DFT results

With QSGW with the vertex, we obtain for wurtzite GaP a fundamental gap from vertex-corrected quasiparticle self-consistent GW of 2.41 eV and a minimum direct band gap from QSGW with vertex corrections of 2.41 eV. When GaP (P63mc) is measured, the band gap is 2.19 eV (nanostructure, film, 10 K, photoluminescence excitation). When GaP (wurtzite, P63mc) is measured, the band gap is 2.13 eV (nanostructure, 4 K).

With DFT (PBEsol), we obtain for monoclinic BiHgSb in Cm a shear modulus of 13 GPa and an elastic modulus (E) of 35 GPa.

Calculations on cubic ZrLa$_{3}$O in Pm$\bar{3}$m with r2SCAN meta-GGA yield a relative spread of the superconducting gap over the Fermi surface (r2SCAN, with any SOC correction) of 56 %, a London penetration depth λ$_{L}$ in the clean limit of 67 nm, a ξ$_{0}$ (clean limit, r2SCAN + any SOC correction) of 108 nm, a product λ⟨ω²⟩ of EPC constant and mean square phonon frequency in r2SCAN, with any SOC correction of 97 meV² and a r2SCAN logarithmically averaged phonon energy ħω_log, with the spin-orbit coupling correction if any of 9.9 meV.

With r2SCAN meta-GGA, we obtain for the rhombohedral Cs$_{2}$ZrB$_{2}$O$_{6}$(0001) surface in R$\bar{3}$m a specific surface energy of 0.07 J m⁻².

Calculations on monoclinic GaCd$_{2}$AgSe$_{2}$S$_{2}$ in Cm (temperature: 600, carriers: electrons, doping: 19) with r2SCAN meta-GGA yield an AMSET peak σS² along the most favourable axis divided by σS² along the least favourable axis at equal n-type doping and 600 K of 2.1, a peak n-type ZT at 600 K with an assumed lattice thermal conductivity of 0.17, a conduction-band deformation potential of 3.8 eV and a high-frequency dielectric constant ε$_{∞}$ used in the AMSET calculation of 6.9.

With Boltzmann equation in r²SCAN, we obtain for tetragonal GaCu$_{2}$BSe$_{4}$ in I$\bar{4}$ an off-diagonal share of the lattice thermal conductivity at 300 K from r2SCAN Boltzmann transport of 2.39 %, a lattice thermal conductivity anisotropy κ$_{max}$/κ$_{min}$ at 300 K (r2SCAN) of 1.1, a κ$_{lat}$ along the lowest-conductivity axis (T = 300 K, r²SCAN) of 5.19 W/(m·K), a mean relative phonon linewidth at 300 K (r2SCAN) of 1.9 % and a mean κ$_{lat}$ at T = 300 K obtained by solving the phonon Boltzmann equation with r2SCAN force constants of 5.36 W/(m·K).

Calculations on TmCo2Ge2 in I4/mmm with DFT (PBEsol) yield a resistivity ρ at 300 K of 17.5 uOhm cm.

With PBEsol, with HSE06's band energies, we obtain for tetragonal Mg$_{4}$RbAs$_{2}$P in P4/mmm a momentum relaxation time τ$_{m}$ for holes of 9 fs, a c-axis hole mobility (tetragonal, trigonal or hexagonal crystal) of 26 cm²/(V s), a hole mobility along the highest-mobility axis (full matrix elements) of 26 cm²/(V s), a magnitude of the thermoelectric power α for hole doping of 10¹⁸ cm⁻³ within that model of 570 μV K⁻¹, a HSE06 valence-band density-of-states mass of 2.29 m_e and an electron mobility perpendicular to the c axis in a tetragonal, trigonal or hexagonal crystal of 100 cm²/(V s).

With r2SCAN meta-GGA, we obtain for the (131) surface of FePt5 in Cmmm a specific surface energy of 1.76 J m⁻².

Calculations on orthorhombic Al$_{2}$Sr$_{2}$O$_{5}$ in Ima2 with r²SCAN+rVV10 yield a theoretical electronic band gap of 3.47 eV.

Calculations on tetragonal CdBaAsF in P4/nmm with HSE06 hybrid DFT yield a ΔE$_{f}$ of -2.00 eV atom⁻¹.

Calculations on orthorhombic Ru$_{6}$UTm$_{5}$ in Immm with r2SCAN meta-GGA yield a ΔE$_{f}$ of -0.57 eV atom⁻¹.

Calculations on tetragonal ScNi$_{2}$O$_{4}$ in I4$_{1}$/a with r2SCAN meta-GGA yield a net magnetization of 0.00 μ_B/atom.

With r2SCAN meta-GGA, we obtain for tetragonal LaB$_{2}$C$_{2}$ in P4/mbm an average volume per atom of 11.6 Å³ per atom. When it is measured, the volume is 11.55 Å³/atom (diffraction).

With Boltzmann equation in r²SCAN, we obtain for tetragonal ordered GaSb$_{0.5}$P$_{0.5}$ in I$\bar{4}$2d an off-diagonal share of the lattice thermal conductivity at 300 K from r2SCAN Boltzmann transport of 0.46 %, a highest-to-lowest directional ratio of lattice thermal conductivity κ$_{l}$ at 300 K obtained by solving the BTE with r2SCAN force constants of 1.14, a smallest principal value of the lattice thermal conductivity tensor at 300 K from the Boltzmann transport equation with r²SCAN of 25.79 W/(m·K), an average phonon linewidth-to-frequency ratio at 300 K from the Boltzmann transport equation with r2SCAN of 0.50 % and a mean κ$_{lat}$ at T = 300 K obtained by solving the phonon Boltzmann equation with r2SCAN force constants of 28.13 W/(m·K).

Calculations on tetragonal Hg$_{2}$Mg in I4/mmm with the Boltzmann equation for a metal (on r²SCAN's electron-phonon coupling, with PBEsol's spin-orbit correction) yield a r2SCAN electron mean free path at 300 K, including any spin-orbit correction of 7.7 nm, a r2SCAN electron-phonon resistivity at 300 K, SOC-corrected where applicable of 18.92 uOhm cm, an electrical resistivity of a square nanowire 8 nm wide at 300 K (r2SCAN, with any SOC correction) of 28.7 uOhm cm, a Drude relaxation time at 300 K (r2SCAN, with any spin-orbit correction) of 6.2 fs, a ρ$_{max}$/ρ$_{min}$ over directions (r2SCAN, SOC-corrected where applicable) of 1.72 and a r2SCAN electron-phonon resistivity at 300 K in the lowest-resistivity direction, including any SOC correction of 16.29 uOhm cm.